First-principles data

Crystal & Symmetry & Case & Functional & Remark & Highest zone-center phonon [cm⁻¹] & lab value \\
\hline
Ge$_7$Si & P$\bar{4}$3m, no. 215 & - & SevenNet-l3i5 (machine-learned potential) & without LO-TO splitting & 331 & - \\
SSeW & - & two-dimensional (2D) nanosheet, +1.2% biaxial strain in its plane & GGA-PBEsol & without LO-TO splitting & 414 & - \\
GeNi$_2$PtSi$_4$ & P2/m, no. 10 & - & SevenNet-l3i5 (machine-learned potential) & without LO-TO splitting & 386 & - \\
BiO$_2$Rb & R$\bar{3}$m, no. 166 & - & GGA-PBE & without LO-TO splitting & 378 & - \\
O$_6$Ta$_2$V & Cmmm, no. 65 & - & PET-OMat-S (machine-learned potential) & without LO-TO splitting & 810 & - \\
CNV$_2$ & P4/mmm, no. 123 & -2.4% biaxial strain in the (110) plane, other dimensions held & LDA & without LO-TO splitting & 712 & - \\
CdS$_2$Zn & R3m, no. 160 & - & GGA-PBE & without LO-TO splitting & 309 & - \\
alpha-quartz O$_2$Si & - & -2% biaxial strain in the (0001) plane & GGA-PBE & without LO-TO splitting & 1133 & unstrained O2Si (P3221): highest zone-centre phonon 1157 cm⁻¹ (1.5 K, infrared reflectivity fit) \\